Calculated properties

Within PW91, hexagonal TiMoTe4 [P-6m2] (at the lattice parameters of WMoTe4) is found to have a DOS within ~0.2 eV of EF of 0.383 states/eV per atom.
Within PBE, GeSiO4 [Cmmm] (-2% uniaxial strain along [100]) is found to have a static dielectric constant of 13.0.
monoclinic Y2GeSiO7 [Cm] (+1.5% [001] uniaxial strain) was studied in PBE, where its theoretical minimum direct band gap equals 4.372 eV.
Within rev-vdW-DF2, tetragonal ferrous selenide (FeSe) [P4/nmm] (+3% uniaxial deformation along [110], cell otherwise fixed) (remark: doubtful) is found to have an average distance from each atom to its closest neighbor of 2.305 Å, a shortest bond length from Se to its first coordination sphere of 2.305 Å and a distance from selenium to the furthest atom in its first coordination sphere of 2.305 Å.
cubic palladium disulfide (PdS2) [Pa-3] (at the lattice parameters of PdSe2) was studied in MACE-MPA-0 (machine-learned potential), where its C11 equals 8.99 GPa, its C12 equals 54.46 GPa and its C44 equals 27.08 GPa.
Within GW (G0W0@LDA), trigonal YScGaN3 [P3m1] is found to have a theoretical E_gap of 1.78 eV.
Within PET-OMat-S (machine-learned potential), monoclinic ordered In0.375Al0.625Sb [Cm] (remark: without LO-TO splitting) is found to have a maximum zone-center phonon frequency (no LO-TO splitting) of 307 cm-1.
NiPdGeSi [Pm] was studied in PBE, where its DOS within ~0.2 eV of EF equals 0.258 states/eV per atom.
K6Ni2O5 [C2/m] was studied in PBE+U, where its average volume per atom equals 20.0 Å³ per atom.
tetragonal Pb2SnNb3O9 [P4/mmm] was studied in MACE-MPA-0 (machine-learned potential) (remark: without LO-TO splitting), where its maximum zone-center phonon frequency (no LO-TO splitting) equals 468 cm-1.
trigonal TaSnSe4 [P-3m1] (+3% equibiaxial strain in (0001)) was studied in PBE+D3(BJ), where its unit cell dimension a equals 3.759 Å, its cell parameter along the c axis equals 11.91 Å, its ρ equals 7.013 g cm⁻³, its average distance from each atom to its closest neighbor equals 2.682 Å, its shortest bond length from Ta to its first coordination sphere equals 2.655 Å and its distance from tantalum to the furthest atom in its first coordination sphere equals 2.655 Å.
TiCoSi [P-62m] (-2% uniaxial strain along [1-100]) was studied in PBE, where its average volume per atom equals 12.8 Å³ per atom.
trigonal B2NSb [P3m1] was studied in PBEsol, where its DOS within ~0.2 eV of EF equals 0.251 states/eV per atom and its mean carrier speed at the Fermi energy equals 4.180 10⁵ m/s.
orthorhombic In2GaSe3 [Immm] was studied in PET-MAD-S 1.6 (machine-learned potential), where its average volume per atom equals 23.9 Å³ per atom.
W3MoS8 [Imm2] (+2% biaxial strain in the (010) plane) was studied in PET-OMat-S+D3(BJ) (machine-learned potential), where its E(ε) − E(0) equals 11.71 meV atom⁻¹ and its mean in-plane stress σ∥ (positive = tensile) equals 5.137 GPa.
In experiments on unstrained BaSnO3 (Pm-3m), the shear modulus is 99.9 GPa (polycrystal, 95% dense, ultrasonic pulse-echo). In experiments on unstrained BaSnO3 (cubic, Pm-3m), the Young's modulus is 244 GPa (ceramic). Within PBEsol, cubic BaSnO3 [Pm-3m] (on the lattice of PbSnO3) is found to have a modulus of rigidity (Hill average) of 110.4 GPa, a Young's modulus E in the Hill approximation of 272.8 GPa, a C11 of 332.0 GPa, a C12 of 91.59 GPa and a C44 of 104.4 GPa.
Measurements on unstrained CaSe (B1, Fm-3m) find a refractive index of 2.274 (at 589 nm). Measurements on unstrained CaSe (rock-salt, Fm-3m) find an electronic permittivity of 5.1. Within LDA, NaCl-type calcium monoselenide (+2.4% [111] uniaxial strain) is found to have a minimum optical phonon frequency ω_min at the Γ point (imaginary modes negative) of 185.6 cm-1, a mean high-frequency relative permittivity of 6.013, a directionally averaged long-wavelength refractive index of 2.452 and a birefringence Δn (ne − no) of 0.009.
monoclinic ZrTiSiGe [Pm] (external pressure of 12 GPa) was studied in PBEsol, where its DOS within ~0.2 eV of EF equals 0.481 states/eV per atom.
hexagonal Mn2AlAs3 [P-6m2] (external pressure of 3 GPa) was studied in PBEsol, where its volumetric strain equals -3.485 %.
trigonal ordered MgS0.5Te0.5 [P3m1] (+2% equibiaxial strain in (0001)) was studied in PBEsol, where its average volume per atom equals 27.9 Å³ per atom.
Within RPBE, cubic LaLuAl2O6 [Fm-3m] is found to have a hole eff. mass (directional harmonic avg.) of 0.821 m0.
hexagonal lanthanum oxysulphide (+1.2% equibiaxial strain in (10-10)) was studied in PBE, where its hole eff. mass (directional harmonic avg.) equals 1.471 m0, its E(ε) − E(0) equals 3.060 meV atom⁻¹ and its mean in-plane stress σ∥ (positive = tensile) equals 1.929 GPa.
Within PBEsol, cubic Ba2SnTiO6 [Fm-3m] (-2% [110] uniaxial strain) (remark: doubtful) is found to have a hole eff. mass (directional harmonic avg.) of 1.042 m0.
Within r2SCAN, cubic MnNi5O8 [F-43m] is found to have a total magnetic moment per atom of 0.93 μB/atom.
L12 Pd3Au [Pm-3m] (+1% biaxial strain in the (110) plane) was studied in r2SCAN, where its average volume per atom equals 15.8 Å³ per atom.
Within PET-OMat-S (machine-learned potential), hexagonal Sc2MoN2O2 [P-6m2] is found to have a minimum optical phonon frequency ω_min at the Γ point (imaginary modes negative) of -141.6 cm-1.
Within MACE-MPA-0 (machine-learned potential), rhombohedral Ti2CO [R-3m] (-1% equibiaxial strain in (11-20)) is found to have an average volume per atom of 10.0 Å³ per atom.
orthorhombic ordered Sn0.125Si0.375Ge0.5 [Amm2] (-1.2% equibiaxial strain in (010)) was studied in mBJ, where its theoretical minimum direct band gap equals 0.479 eV.
Within SevenNet-l3i5 (machine-learned potential), rhombohedral CuInC2O6 [R-3] (+1.5% equibiaxial strain in (0001)) is found to have an E(ε) − E(0) of 2.930 meV atom⁻¹ and a mean in-plane stress σ∥ (positive = tensile) of 2.885 GPa.
rhombohedral TiMoN [R3m] was studied in r2SCAN, where its DOS within ~0.2 eV of EF equals 0.495 states/eV per atom and its mean carrier speed at the Fermi energy equals 4.055 10⁵ m/s.
monoclinic Cd4SnSiO8 [C2/m] was studied in PBEsol, where its unit cell dimension a equals 11.18 Å, its cell parameter along the b axis equals 6.269 Å, its cell parameter along the c axis equals 6.183 Å, its ρ equals 6.625 g cm⁻³, its average distance from each atom to its closest neighbor equals 1.975 Å and its conventional unit-cell parameter β equals 123.1 °.
monoclinic GeSn2N4 [P21/m] (under +5.4% shear between [100] and [010]) was studied in PBEsol, where its CBM effective mass equals 0.13 m0.